Crystal & Space group & System & Theory & Calculated band gap [eV] & measured \\
\hline
LuAgS2 & I41md & - & HSE06 hybrid DFT & 1.88 & - \\
Zr$_{2}$SiC & P6$_{3}$/mmc & - & HSE06 hybrid DFT & 0.00 & - \\
TaWCo$_{3}$Cu & R3m & - & PBEsol+DMFT & 0.00 & - \\
TaRh$_{5}$ & Cmmm & +1% (010) biaxial strain, out-of-plane dimension fixed & HSE06 hybrid DFT & 0.00 & - \\
Ca$_{2}$Al$_{2}$Se$_{3}$Te$_{2}$ & P-3m1 & - & HSE06+D3 & 2.52 & - \\
NaNi$_{2}$Ga & P6$_{3}$/mmc & - & HISS & 0.00 & - \\
In2AlSb3 & Imm2 & - & GW (G₀W₀@PBE) & 0.70 & - \\
AgSnGaF6 & P3 & +0.75% biaxial strain in the (0001) plane & rev-vdW-DF2 & 3.52 & - \\
ScAuPd$_{4}$ & F-43m & - & DFT (PBEsol) & 0.00 & - \\
pyrite PtN$_{2}$ & - & +1.6% (001) biaxial strain, out-of-plane dimension fixed & HISS & 2.99 & - \\
Sc2Ni2Ge3 & Cmcm & -1.5% biaxial strain in the (001) plane, other dimensions held & HSE06 hybrid DFT & 0.00 & - \\
MgCo$_{6}$As$_{4}$ & P-6m2 & - & PBEsol+SOC & 0.00 & - \\
Ta2MoGe2Si4 & C2 & at 12 GPa & r2SCAN meta-GGA & 0.00 & - \\
InTe & Fm-3m & +1.2% [111] uniaxial strain & HSE06 hybrid DFT & 0.00 & unstrained InTe (tetragonal TlSe-type, I4/mcm): band gap 0.4 eV (77 K, scanning tunnelling spectroscopy) \\
MoRu$_{4}$Al$_{3}$ & P4/mmm & - & HISS & 0.00 & - \\
C$_{16}$H$_{10}$ZnN$_{4}$O$_{2}$ & P-1 & +2.4% axial strain along [100] at fixed cross-section & HSE06+D3 & 3.53 & - \\
Zr2TiPtS8 & P2/m & +3.6% uniaxial strain along [010] & mBEEF & 0.64 & - \\
PbCd$_{2}$Se$_{2}$Te & P3m1 & - & HSE06 hybrid DFT & 0.33 & - \\
MgVO$_{3}$ & Cmcm & under biaxial strain of +1.6% in the (100) plane & DFT-LDA & 0.59 & - \\
Sn4Se5 & I4/m & - & DFT (PBEsol) & 0.00 & - \\
Sr$_{2}$ScAuO$_{6}$ & Fm-3m & at 6 gigapascals & HSE06 hybrid DFT & 3.46 & - \\
SrC$_{6}$ & Pm-3m & - & r2SCAN meta-GGA & 0.00 & SrC6 (P63/mmc): band gap 0 eV (a metal, no gap) \\
Hf2CrMn & Fm-3m & -2% uniaxial strain along [111] & PBEsol+DMFT & 0.00 & - \\
CdAl$_{2}$SnO$_{6}$ & P-3m1 & under biaxial strain of +2% in the (0001) plane & r²SCAN+D3(BJ) & 0.00 & - \\
TiV$_{3}$Mn$_{8}$ & P-4m2 & - & DFT (PBEsol) & 0.00 & - \\
C$_{4}$H$_{12}$Br$_{4}$FeP & F-43m & at 0.5 gigapascals & evGW0@r²SCAN & 5.64 & - \\
anti-K2NiF4-type K$_{4}$OBr$_{2}$ & - & +3% axial strain along [110] at fixed cross-section & HSE06@PBE & 2.48 & - \\
CaSbSe$_{3}$ & R-3 & using the CaSbS$_{3}$ cell parameters & r²SCAN+D3(BJ) & 1.39 & - \\
La$_{3}$O$_{4}$At & P4/mmm & - & HSE06 hybrid DFT & 3.95 & - \\
PbO & Amm2 & - & GW (G₀W₀@r²SCAN) & 1.95 & PbO (litharge (α, tetragonal), P4/nmm): band gap 1.9 eV \\
Y$_{2}$TiNiSi$_{2}$ & P-4m2 & - & DFT (PBEsol) & 0.00 & - \\
GeSe$_{2}$ & Fdd2 & under biaxial strain of +2.4% in the (100) plane & r2SCAN meta-GGA & 1.86 & unstrained GeSe2 (amorphous): optical gap 2.1 eV (298 K) \\